First-principles data

At the GGA-PBEsol level, Ta2NbSbO10 in Pm (+4.5% biaxial strain in (010), no Poisson relaxation) (remark: doubtful) shows a directionally averaged hole effective mass (harmonic mean) of 5.598 m_e.
At the optB88-vdW level, Cs2UO4 in I4/mmm (biaxial ε_∥ = +1.5%, (001) plane) shows a mean atomic volume of 21.0 Å3/atom.
At the GGA-PBEsol level, Fe2Ir4Pt3 in C2/m (remark: not the ground state) shows a volumetric mass density of 19.54 g/cc, an average nearest-neighbour interatomic distance of 2.642 Å, an a of 8.448 Å, a unit cell dimension b of 3.841 Å, a c of 8.068 Å and a conventional unit-cell parameter β of 107.9 °.
According to GGA-PBEsol, Sc2Fe2CoAl in C2/m (-2% biaxial strain in the (100) plane) has a DOS within ~0.2 eV of E_F of 0.756 states/eV per atom, a spin polarisation of the electronic states near the Fermi level of -8.43 %, a largest on-site spin moment of 1.583 Bohr magnetons, an E_strain of 7.294 meV atom⁻¹ and a mean biaxial stress (tension positive) of -4.240 GPa.
According to OFR2, PtAg6 in R-3m (under an applied pressure of 10 GPa) has a computed E_gap of 0.00 eV.
At the HSE level, Sr2Ti3O8 in C2/m shows a mean distance between the titanium site and the 6 closest atoms of 1.975 Å.
According to PBEsol+DMFT, bcc Mo (-1.2% strain applied along the [001] axis) has a computed E_gap of 0.00 eV. As measured, unstrained Mo (Im-3m) has a band gap of 0 eV (a metal, no gap).
According to GGA-PBEsol, In9SnBi2 in P4/mmm (+0.5% biaxial strain in the (001) plane) has a mean atomic volume of 26.9 Å3/atom.
According to GGA-PBEsol, CaCu4In in F-43m (under an applied pressure of 2 GPa) has a DOS within ~0.2 eV of E_F of 0.457 states/eV per atom.
According to HSE, LiCN in Pnma has an a of 8.612 Å, a unit cell dimension b of 3.684 Å, a c of 6.717 Å, a volumetric mass density of 1.027 g/cc, an average nearest-neighbour interatomic distance of 1.463 Å and a minimum distance from Li to its nearest neighbors of 2.052 Å. As measured, it has a = 8.73, b = 3.73, c = 6.52 Å (diffraction, on the paper's own axes) and a density of 1.0755 g/cm³ (orthorhombic).
At the EV93 level, Y2ScInN4 in Pmmm shows a directionally averaged hole effective mass (harmonic mean) of 0.379 m_e.
At the GGA-PBEsol level, Ni3Au in Pm-3m shows a net magnetic moment μ of 0.40 μB/atom. Experimentally, Ni0.75Au0.25 (alloy, Fm-3m) has a saturation moment per atom of 0.32 μB (quenched solid solution, from saturation magnetisation extrapolated to 0 K).